Compound & Space group & Case & Theory & Remark & Result & experiment \\
\hline
GeC$_2$O$_4$ & No. 15 & - & DFT-LDA & - & lowest optical phonon at the zone centre (negative if imaginary) 81.59 cm⁻¹ & - \\
BaBi$_2$O$_4$ & No. 12 & at 4.5 GPa & HSE06+D3(BJ) & - & theoretical band gap 3.45 eV & - \\
ordered TiSi$_{0.5}$Ge$_{1.5}$ & No. 156 & - & optPBE-vdW & - & volume 24.4 Å³ per atom & - \\
LiCa2SbO & P4/mmm & - & DFT-LDA & - & volume 18.7 Å³ per atom & - \\
Cu$_6$AsN & No. 225 & - & DFT (PBEsol) & doubtful & mean electronic relative permittivity 10.71; long-wavelength refractive index (mean over directions) 3.272 & - \\
ordered Si$_{0.5}$Sn$_{0.5}$ & No. 187 & under biaxial strain of +2% in the (0001) plane & DFT (PBEsol) & - & volume 27.7 Å³ per atom & - \\
ordered Ba$_{0.125}$Sr$_{0.875}$Pb$_2$ & No. 6 & - & r2SCAN meta-GGA & - & density of states within about 0.4 eV of the Fermi level 0.385 states/eV per atom & - \\
Ba$_2$MnTeO$_6$ & No. 225 & - & LDA+U & not the ground state & largest spin moment on one atom 4.465 μB & ordered moment = 4.34 μB (for Mn, 2.1 K, neutron powder diffraction) \\